Simulation summary

According to PBEsol, a V_As^0 center (site 3 of 5) in rhombohedral GaAl6P2As5 in No. 160 (42-atom cell) (remark: doubtful: the moment doesn't fit the electron count, so bands are partly filled on this k-mesh) has a M_tot per cell of 0.625 μ_B and a largest local spin magnetic moment μ_spin of 0.051 μ_B.

At the LDA+SOC level, a thin (0001)-oriented layer of CaY3 (about 11 Å thick ({0001} on the underlying hexagonal axes), with Sr for the outermost Ca) shows a workfunction of 3.25 eV.

According to LAK, a V_Ni^0 center (next to 3 Ga, 4 Ni, 3 Sc and 1 Ti) in hexagonal ScTiNi4Ga2 in No. 187 (32-atom cell) has an average DOS within approximately ±0.4 eV of the Fermi level of 0.658 states/eV per atom.

According to LDA, monoclinic Mg4CuGa in No. 15 has an average DOS within approximately ±0.4 eV of the Fermi level of 0.385 states/eV per atom.

At the PBEsol level, cubic Nb6TeSe in No. 200 shows a polycrystalline longitudinal sound velocity of 5.681 km s⁻¹, a v_t (polycrystal) of 3.099 km s⁻¹ and a Debye temperature Θ_D from the average sound velocity of 398.7 K.

At the PBEsol level, an I_Cl center in monoclinic Tl3ClBr2 in No. 12 (1 in 5) shows a ΔE_sub of 0.47 eV.

At the HSE06 level, Y8Nb4Ir16GaSi11 in Imm2 shows an average DOS within approximately ±0.4 eV of the Fermi level of 0.419 states/eV per atom.

According to PET-MAD-S 1.6 (machine-learned potential), monoclinic HfNb2MoC4 in No. 12 has a polycrystalline shear modulus in the Voigt-Reuss-Hill approximation of 157.7 GPa, a Young's modulus E in the Hill approximation of 398.7 GPa, a Voigt-Reuss-Hill Poisson ratio ν_VRH of 0.264, a polycrystalline longitudinal sound velocity of 7.243 km s⁻¹, a v_t (polycrystal) of 4.099 km s⁻¹ and a Debye temperature Θ_D from the average sound velocity of 605.8 K.

At the r2SCAN+rVV10 level, rock-salt CrN (remark: not the ground state) shows an average DOS within approximately ±0.2 eV of the Fermi level of 0.444 states/eV per atom, a mean magnitude of the group velocity on the Fermi surface of 2.330 10⁵ m/s, a spin polarization around the Fermi energy of 82.78 % and a largest local spin magnetic moment μ_spin of 2.862 μ_B. Experiment gives it an ordered moment of 2.4 μB (for Cr, in the orthorhombic phase below the Néel point, by neutron diffraction).

At the HSE06 level, monoclinic SrTcO3 in No. 12 shows a calculated band-gap energy of 1.58 eV.

According to vdW-DF, monoclinic FeIr2Ni8 in No. 12 has a total magnetic moment per atom of 0.68 μB/atom.

At the optB88-vdW level, a V_Pd^0 center in tetragonal LuPd2Si2 in No. 139 (25-atom cell, from the pure elements) (remark: doubtful: it includes the strain energy of another functional's geometry) shows an E_form of 1.47 eV.